Simulation summary

CuInHfS3 (Cmcm) | r2SCAN | net spin moment 0.0 Bohr magnetons per atom
CaAlSbTe (P63mc) | r2SCAN+rVV10 | net spin moment 0.0 Bohr magnetons per atom
SrW6O12 (R-3, rhombohedral) | r2SCAN | net spin moment 0.0 Bohr magnetons per atom
CoRuOsAu2Al4 (Cmcm, orthorhombic) | r2SCAN | net spin moment 0.0 Bohr magnetons per atom
HfFe6Si6 (Immm, orthorhombic) | r2SCAN | net spin moment 0.0 Bohr magnetons per atom
Cs2K5SbTe2 (I4/mmm, tetragonal) | HSE06+D3 | net spin moment 0.0 Bohr magnetons per atom
silicon diselenide (P21/c, monoclinic) | r2SCAN+D4 | net spin moment 0.0 Bohr magnetons per atom
KIr4Si3 (P4/mmm) | r2SCAN | net spin moment 0.0 Bohr magnetons per atom
Hf3C2O2 (R-3m, rhombohedral) | r2SCAN | net spin moment 0.0 Bohr magnetons per atom
LiAlSiTeSe3 (P1, triclinic) | r2SCAN+rVV10 | net spin moment 0.0 Bohr magnetons per atom
Hf3SiC2 (P63/mmc, hexagonal) | r2SCAN | net spin moment 0.0 Bohr magnetons per atom
NaGa7Hf2N10 (P3m1) | r2SCAN | net spin moment 0.0 Bohr magnetons per atom
Sr2CoSb2 (I-42d, tetragonal) | r2SCAN+rVV10 | net spin moment 0.0 Bohr magnetons per atom
CaGeAs (P4/nmm, tetragonal) | r2SCAN+rVV10 | net spin moment 0.0 Bohr magnetons per atom
TlTaF6 (R-3m, rhombohedral) | r2SCAN | net spin moment 0.0 Bohr magnetons per atom
YCo4Ga (Cmmm, orthorhombic) | r2SCAN | net spin moment 0.0 Bohr magnetons per atom [experiment: YCo4Ga (alloy, P6/mmm): saturation moment per atom = 0.7167 μB (4 K, magnetisation to 9 T)]
PaPt3 (Pm-3m, cubic) | r2SCAN (remark: the magnetic order is undecided) | net spin moment 0.3 Bohr magnetons per atom
CuAu-type AIS | r2SCAN+rVV10 | net spin moment 0.0 Bohr magnetons per atom
RbBa3TaO6 (R-3c, rhombohedral) | r2SCAN | net spin moment 0.0 Bohr magnetons per atom
Cd2Si2As3P (C2, monoclinic) | B3LYP | net spin moment 0.0 Bohr magnetons per atom
Co2Ga4O9 (C2/m, monoclinic) | r2SCAN+U | net spin moment 0.0 Bohr magnetons per atom
Cs2PbSe2 (P21/c, monoclinic) | r2SCAN+rVV10 | net spin moment 0.0 Bohr magnetons per atom
magnesium telluride (P3m1, trigonal) | r2SCAN+rVV10 | net spin moment 0.0 Bohr magnetons per atom
CuAl3TeS4 (P1) | r2SCAN | net spin moment 0.0 Bohr magnetons per atom
Cs3BiO4 (Pnma, orthorhombic) | r2SCAN+rVV10 | net spin moment 0.0 Bohr magnetons per atom
Cu3NiO6 (P-3m1, trigonal) | r2SCAN | net spin moment 0.1 Bohr magnetons per atom
Nb5Ge2P (I4/mcm, tetragonal) | r2SCAN | net spin moment 0.0 Bohr magnetons per atom
SrCa2SiO5 (P-4c2, tetragonal) | r2SCAN | net spin moment 0.0 Bohr magnetons per atom
Ce2Y4Zr3O14Cl2F2 (P-3m1, trigonal) | r2SCAN+rVV10 | net spin moment 0.0 Bohr magnetons per atom
PdAlTe2 (P2/m, monoclinic) | r2SCAN+rVV10 | net spin moment 0.0 Bohr magnetons per atom
Ni8Al2O11 (P-3m1, trigonal) | r2SCAN+U | net spin moment 0.0 Bohr magnetons per atom
Nd7O8Te2 (I4mm, tetragonal) | r2SCAN+D4 (remark: 4f moments left out; the magnetic order is undecided) | net spin moment 0.0 Bohr magnetons per atom